1. Si₅C₃Ge₂ [I4̄m2, No. 119]: PBE+D3(BJ) energy of formation 0.2 eV per atom
2. δ-gallium selenide [P6₃mc, No. 186]: r2SCAN+rVV10 (remark: doubtful: it includes the strain energy of another functional's geometry) energy of formation -0.7 eV per atom [experiment: GaSe (phase not stated): formation enthalpy = -161.2 kJ/mol]
3. PtSnS₂Se₂ [C2/m, No. 12]: rev-vdW-DF2 (remark: doubtful: it includes the strain energy of another functional's geometry) energy of formation -0.4 eV per atom
4. GeBiSbTe₄ [R3m, No. 160]: rVV10 energy of formation -0.1 eV per atom
5. MgSiTe₃ [R3m, No. 160]: MACE-MPA-0 (machine-learned potential) (remark: doubtful: it includes the strain energy of another functional's geometry) energy of formation -0.2 eV per atom
6. Mg2TiSiO6 [R3]: DFT (PBEsol) energy of formation -2.9 eV per atom
7. CaCu5-type LaCo5 [P6/mmm]: DFT (r2SCAN) (remark: doubtful: it includes the strain energy of another functional's geometry) energy of formation 0.0 eV per atom
8. Nb₂TaSb [Ama2, No. 40]: DFT (r2SCAN) energy of formation -0.3 eV per atom
9. Hg8SeSTe6 [Amm2]: DFT (PBE) (remark: doubtful: it includes the strain energy of another functional's geometry) energy of formation -0.1 eV per atom
10. GaAl₃In₄O₁₂ [R3, No. 146]: PBE+D3 (remark: doubtful: it includes the strain energy of another functional's geometry) energy of formation -2.2 eV per atom
11. NbAg₃S₄ [P4̄3m, No. 215]: DFT (PBEsol) energy of formation -0.5 eV per atom
12. In₂B₂AsP₃ [Pm, No. 6]: DFT (PBEsol) energy of formation 0.1 eV per atom
13. Ta₃MnLi₂O₈ [R3m, No. 160]: DFT (PBE) (remark: doubtful: it includes the strain energy of another functional's geometry) energy of formation -2.3 eV per atom
14. MoP [P-6m2]: DFT (PBEsol) (remark: doubtful: it includes the strain energy of another functional's geometry) energy of formation -0.8 eV per atom
15. PtAs [P6₃/mmc, No. 194]: DFT (PBEsol) energy of formation -0.3 eV per atom
16. costibite cobalt antimony sulfide: DFT (PBE) energy of formation -0.3 eV per atom
17. In2Ga2AsSb3 [Amm2]: PBE+D3(BJ) energy of formation -0.1 eV per atom
18. In2AlGaP3As [Pmm2]: MACE-MPA-0 (machine-learned potential) energy of formation -0.3 eV per atom
19. rocksalt sodium chloride: DFT (PBE) energy of formation -1.8 eV per atom [experiment: formation enthalpy = -2.131 eV/atom (cubic, 298 K)]
20. Sn₂GeSiO₈ [Cmm2, No. 35]: SCAN (remark: doubtful: it includes the strain energy of another functional's geometry) energy of formation -2.1 eV per atom
21. CaMgO₂ [R3̄m, No. 166]: MACE-MPA-0+D3(BJ) (machine-learned potential) energy of formation -3.0 eV per atom
22. Sn₈CuAu [C222, No. 21]: PET-MAD-S 1.6 (machine-learned potential) energy of formation 0.1 eV per atom
23. SnSSe [P2₁/m, No. 11], 2D sheet, 1-layer: PET-MAD-S 1.6+D3(BJ) (machine-learned potential) energy of formation -0.4 eV per atom
24. TiZrHfSiO₈ [I4̄m2, No. 119]: MACE-MPA-0 (machine-learned potential) energy of formation -3.3 eV per atom
25. In₂SeS [Cm, No. 8]: r2SCAN+rVV10 energy of formation -0.7 eV per atom
26. AlScY₂O₆ [R3, No. 146]: MACE-MPA-0 (machine-learned potential) energy of formation -3.5 eV per atom
27. Bi₂PCl₂I [Pmn2₁, No. 31], 2D sheet, 1-layer: SevenNet-l3i5+D3(BJ) (machine-learned potential) energy of formation -0.6 eV per atom
28. WSTe [R3m]: PBE+D3(BJ) energy of formation -0.5 eV per atom
29. Sc₂Ge₂Se₅ [P3̄m1, No. 164]: rVV10 energy of formation -1.0 eV per atom
30. AlLaSe₃ [R3c, No. 161]: SevenNet-0 (machine-learned potential) energy of formation -1.3 eV per atom
31. MoAsP [Cm, No. 8]: DFT (PBEsol) energy of formation -0.4 eV per atom
32. wurtzite boron phosphide: DFT (PBE) energy of formation -0.4 eV per atom [experiment: BP (F-43m): formation enthalpy = -115.5 kJ/mol (298 K, fluorine combustion calorimetry)]